Calculated properties

Crystal & Space group & System & measured & Method & Remark & Result \\
\hline
BN & #187 & neutral vacancy on the nitrogen sublattice (V$_\text{N}$) (site 2 of 2), 36-atom supercell & undoped BN (P-6m2): optical gap = 6.04 eV (deep-UV cryogenic micro-photoluminescence of the exciton) & HSE06@PBE & - & computed maximum gap around the Fermi energy 3.448 eV; computed E$_{gap}$ (HOMO-LUMO) 0.808 eV; total spin magnetic moment of the cell 1 μB; maximum spin magnetic moment on a single atom 0.043 μB \\
In$_{3}$GaAl$_{2}$N$_{6}$ & #156 & - & - & HSE06 & - & computed maximum gap around the Fermi energy 1.262 eV; computed E$_{gap}$ (HOMO-LUMO) 1.262 eV \\
La$_{5}$YO$_{9}$ & #8 & neutral vacancy on the oxygen sublattice (V$_\text{O}$) (site 4 of 9), 45-atom supercell & - & PBE0 & - & computed maximum gap around the Fermi energy 3.878 eV; computed E$_{gap}$ (HOMO-LUMO) 2.117 eV \\
ordered Mg$_{0.5}$Zn$_{0.5}$O & #156 & - & Mg0.5Zn0.5O (alloy): band gap = 4.5 eV (film) & HSE06 & - & computed maximum gap around the Fermi energy 3.239 eV; computed E$_{gap}$ (HOMO-LUMO) 3.239 eV \\
NaSrIn3P4 & P-43m & Pb substituting for Na, 1 in 4 & - & r2SCAN & - & computed maximum gap around the Fermi energy 0.541 eV; computed E$_{gap}$ (HOMO-LUMO) 0.000 eV \\
Mg$_{7}$Ge$_{7}$C$_{2}$N$_{12}$ & #148 & far configuration & - & HSE06 & - & computed maximum gap around the Fermi energy 2.645 eV; computed E$_{gap}$ (HOMO-LUMO) 0.000 eV; total spin magnetic moment of the cell 2 μB; maximum spin magnetic moment on a single atom 0.305 μB \\
Zn6S4SeTe & P3m1 & neutral S vacancy (site 2 of 4), 36-atom cell & - & PBEsol & - & computed maximum gap around the Fermi energy 0.249 eV; computed E$_{gap}$ (HOMO-LUMO) 0.249 eV \\
ordered GaSe$_{0.75}$S$_{0.25}$ & #156 & +2% biaxial strain in the (0001) plane & - & HSE06+D3(BJ) & - & computed maximum gap around the Fermi energy 1.310 eV; computed E$_{gap}$ (HOMO-LUMO) 1.310 eV \\
SiO2 & P6322 & neutral O interstitial, 36-atom cell & undoped SiO2 (quartz, P3121): band gap = 9.0 eV (approximate) & HSEsol & doubtful & computed maximum gap around the Fermi energy 3.398 eV \\
HfSiO4 & I41/amd & neutral Si-on-Hf antisite, 36-atom cell & undoped HfSiO4 (amorphous): band gap = 6.0 eV & PBE & - & computed maximum gap around the Fermi energy 3.241 eV; computed E$_{gap}$ (HOMO-LUMO) 3.241 eV \\
MoSSe & P3m1 & neutral Se vacancy (site 4 of 4), 36-atom cell & MoSSe (P3m1): band gap = 1.96 eV (film, 1 layer, 13 K, scanning tunnelling spectroscopy) & HSE06@PBE & - & computed maximum gap around the Fermi energy 0.747 eV; computed E$_{gap}$ (HOMO-LUMO) 0.747 eV \\
ZnTe & - & substitutional cadmium on the zinc site (Cd$_\text{Zn}$), 1 out of 16 & undoped ZnTe (cubic, F-43m): band gap = 2.26 eV (300 K) & PBE0@PBE & - & computed maximum gap around the Fermi energy 2.682 eV; computed E$_{gap}$ (HOMO-LUMO) 2.682 eV \\
Zr$_{2}$O$_{3}$Se & #25 & substitutional hafnium on the zirconium site (Hf$_\text{Zr}$) (next to 6 O), 1 out of 8 & - & HSE06@PBE & - & computed maximum gap around the Fermi energy 2.554 eV; computed E$_{gap}$ (HOMO-LUMO) 2.554 eV \\
elpasolite Cs$_{2}$NaYF$_{6}$ & - & substitutional scandium on the yttrium site (Sc$_\text{Y}$), 1 out of 4 & - & r2SCAN & - & computed maximum gap around the Fermi energy 7.749 eV; computed E$_{gap}$ (HOMO-LUMO) 7.749 eV \\
AlSb & #156 & neutral aluminum-on-antimony antisite defect (Al$_\text{Sb}$), 36-atom supercell at +1% (0001) epitaxial strain & undoped AlSb (zincblende, F-43m): band gap = 1.65 eV & AM05 & doubtful & computed maximum gap around the Fermi energy 0.531 eV \\
ordered Mg$_{0.5}$Cd$_{0.25}$Zn$_{0.25}$O & #99 & substitutional copper on the zinc site (Cu$_\text{Zn}$), 1 out of 4 & - & r²SCANh & doubtful & computed maximum gap around the Fermi energy 1.536 eV \\
CdAl$_{2}$SnO$_{6}$ & #164 & neutral vacancy on the oxygen sublattice (V$_\text{O}$) (next to 1 Al), 30-atom supercell & - & HSE03 & - & computed maximum gap around the Fermi energy 1.189 eV; computed E$_{gap}$ (HOMO-LUMO) 1.189 eV \\
ordered Sn$_{0.5}$Ge$_{0.5}$O$_{2}$ & #31 & neutral vacancy on the oxygen sublattice (V$_\text{O}$) (next to 3 Sn), 24-atom supercell & - & HSE06@PBE & - & computed maximum gap around the Fermi energy 1.271 eV; computed E$_{gap}$ (HOMO-LUMO) 1.271 eV \\
Cd5S3Se2 & R3m & Cl substituting for S (site 1 of 3), 11.1% Cl & - & r2SCAN & - & computed maximum gap around the Fermi energy 0.948 eV; computed E$_{gap}$ (HOMO-LUMO) 0.000 eV \\
In$_{3}$Ga$_{4}$P$_{5}$As$_{2}$ & #8 & - & - & r2SCAN & - & computed maximum gap around the Fermi energy 1.156 eV; computed E$_{gap}$ (HOMO-LUMO) 1.156 eV \\
ordered Si$_{0.5}$Ge$_{2.5}$N$_{4}$ & #9 & - & - & HSE06@PBE & - & computed maximum gap around the Fermi energy 4.208 eV; computed E$_{gap}$ (HOMO-LUMO) 4.208 eV \\
W2SSeTe2 & P3m1 & - & - & HSE06@PBE & - & computed maximum gap around the Fermi energy 0.994 eV; computed E$_{gap}$ (HOMO-LUMO) 0.994 eV \\
ordered InSe$_{0.5}$S$_{0.5}$ & #1 & neutral vacancy on the selenium sublattice (V$_\text{Se}$) (site 2 of 4), 32-atom supercell & - & HSE06@PBE & - & computed maximum gap around the Fermi energy 0.972 eV; computed E$_{gap}$ (HOMO-LUMO) 0.972 eV \\
cotunnite-type CaF$_{2}$ & - & neutral vacancy on the calcium sublattice (V$_\text{Ca}$), 24-atom supercell & undoped CaF2 (Fm-3m): band gap = 11.8 eV & PBE & - & computed maximum gap around the Fermi energy 7.912 eV; computed E$_{gap}$ (HOMO-LUMO) 0.000 eV \\
ordered In$_{0.5}$Al$_{0.5}$P & #119 & - & In0.5Al0.5P (alloy, F-43m): smallest direct gap = 2.61 eV (film, 6e+17 carriers per cm³, p-type cladding layer in laser structure, photoreflectance) & LDA & - & computed maximum gap around the Fermi energy 1.162 eV; computed E$_{gap}$ (HOMO-LUMO) 1.162 eV \\
ordered W$_{0.5}$Mo$_{0.5}$S$_{0.5}$Se$_{1.5}$ & #156 & - & - & mBJ & - & computed maximum gap around the Fermi energy 0.730 eV; computed E$_{gap}$ (HOMO-LUMO) 0.730 eV \\
ordered W$_{0.5}$Mo$_{0.5}$SSe & - & substitutional chlorine on the selenium site (Cl$_\text{Se}$) in a sheet, +2.25% in-plane biaxial strain, 12.5% Cl doping & - & HSE06 & - & computed maximum gap around the Fermi energy 1.092 eV; computed E$_{gap}$ (HOMO-LUMO) 0.488 eV \\
AlN & - & neutral nitrogen-on-aluminum antisite defect (N$_\text{Al}$), 36-atom supercell & undoped AlN (2H, P63mc): band gap = 6.2 eV (300 K) & LDA & - & computed maximum gap around the Fermi energy 1.653 eV; computed E$_{gap}$ (HOMO-LUMO) 1.073 eV \\
rock-salt PbSe & #225 & neutral lead self-interstitial (Pb$_\text{i}$), 32-atom supercell & undoped PbSe (Fm-3m): band gap = 0.27 eV (powder, diffuse reflectance) & HSE06 & - & computed maximum gap around the Fermi energy 0.474 eV; computed E$_{gap}$ (HOMO-LUMO) 0.000 eV; maximum spin magnetic moment on a single atom 0.183 μB \\
YSc$_{3}$InN$_{5}$ & #8 & neutral lithium in an interstitial position (Li$_\text{i}$), 30-atom supercell & - & PBEsol & - & computed maximum gap around the Fermi energy 0.661 eV; computed E$_{gap}$ (HOMO-LUMO) 0.000 eV \\
ordered Hf$_{0.75}$Zr$_{0.25}$O$_{2}$ & #121 & neutral hafnium self-interstitial (Hf$_\text{i}$), 24-atom supercell & - & mBJ & - & computed maximum gap around the Fermi energy 2.925 eV; computed E$_{gap}$ (HOMO-LUMO) 0.510 eV \\
Li$_{6}$SbBi & #166 & substitutional magnesium on the lithium site (Mg$_\text{Li}$) (next to 1 Bi, 10 Li and 3 Sb), -0.5% equibiaxial strain in (0001) ∥ cubic {111}, replacing 1 in every 24 & - & PBEsol & - & computed maximum gap around the Fermi energy 0.383 eV; computed E$_{gap}$ (HOMO-LUMO) 0.000 eV \\